| formula | symmetry | functional | atomic volume [Å^3/atom] | experiment |
|---|---|---|---|---|
| Sc₂NiSi₂ | P4/mbm | r2SCAN | 15.9 | - |
| VNiB₂ | Pnma | r2SCAN | 8.6 | - |
| LiEuGaF₆ | P312 | r2SCAN+rVV10 | 13.1 | - |
| SrLaTe₂ | R-3m | PBE | 35.6 | - |
| ordered Cs₀.₅Rb₀.₅TcCl₃ | Fm-3m | r2SCAN+rVV10 | 27.9 | - |
| GdPt₈Sn | P4/m | PBE | 17.1 | - |
| KCr3O8 | C2/m | r2SCAN | 14.8 | volume 14.85 Å³/atom (diffraction) |
| Y6Co2Sn | Immm | r2SCAN | 25.8 | - |